With GGA-PBE, we obtain for CrTiZrN3 in Imm2, orthorhombic (-1% biaxial strain in the (001) plane) a cell volume per atom of 10 A^3/atom.

With optB88-vdW, we obtain for MgCdTe2 in P3m1, trigonal (at 2 GPa) a cell volume per atom of 34 A^3/atom.

With AM05, we obtain for MgGaAlSe4 in I-4 (at 4 GPa) a cell volume per atom of 23 A^3/atom.

With GGA-PBE, we obtain for Ga2TiO5 in C2/c, monoclinic (+0.8% uniaxial strain along [010]) a cell volume per atom of 11 A^3/atom.

Calculations on B2 IrAl in Pm-3m, cubic (at 6 GPa) with r²SCAN yield a cell volume per atom of 13 A^3/atom.

With GGA-PBEsol, we obtain for RuAs in Pnma, orthorhombic (-3% uniaxial strain along [001]) a cell volume per atom of 15 A^3/atom.

With WC, we obtain for Na2PtSi2 in P-3m1, trigonal a cell volume per atom of 29 A^3/atom.

Calculations on trigonal kalsilite (KAlSiO4) (-3% biaxial strain in the (0001) plane) with PET-OMat-S (machine-learned potential) yield a cell volume per atom of 14 A^3/atom. In the lab, unstrained KAlSiO4 (P31c) shows a volume of 14.32 Å³/atom (diffraction).

With EAM (force field), we obtain for CsCl-type MgPd in Pm-3m (+1% uniaxial strain along [001]) a cell volume per atom of 18 A^3/atom. In experiments on unstrained MgPd (Pm-3m), the volume is 15.19 Å³/atom (diffraction).

With GGA-PBE, we obtain for Ti2Cr3AuGa3 in P63/mcm a cell volume per atom of 16 A^3/atom.

With GGA-PBEsol, we obtain for TaW2MoP4 in Cm, monoclinic (+1.6% biaxial strain in the (001) plane) a cell volume per atom of 15 A^3/atom.

With LDA, we obtain for AgC6 in P6/mmm, hexagonal (remark: doubtful: it relaxed to a cell whose proportions differ from the given one's by over 8%) a cell volume per atom of 12 A^3/atom.

Calculations on Si3Sb4 in P63/m, hexagonal (-1.5% uniaxial strain along [1-100]) with PET-OMAD-S (machine-learned potential) yield a cell volume per atom of 31 A^3/atom.

With GGA-PBEsol, we obtain for LuRhCo in Imma, orthorhombic (-3% biaxial strain in the (001) plane) a cell volume per atom of 15 A^3/atom.

With GGA-PBEsol, we obtain for HfNbTi2O8 in Cm, monoclinic (+0.75% biaxial strain in the (001) plane) a cell volume per atom of 13 A^3/atom.

Calculations on W3MoO12 in P4mm, tetragonal with GGA-PBE yield a cell volume per atom of 14 A^3/atom.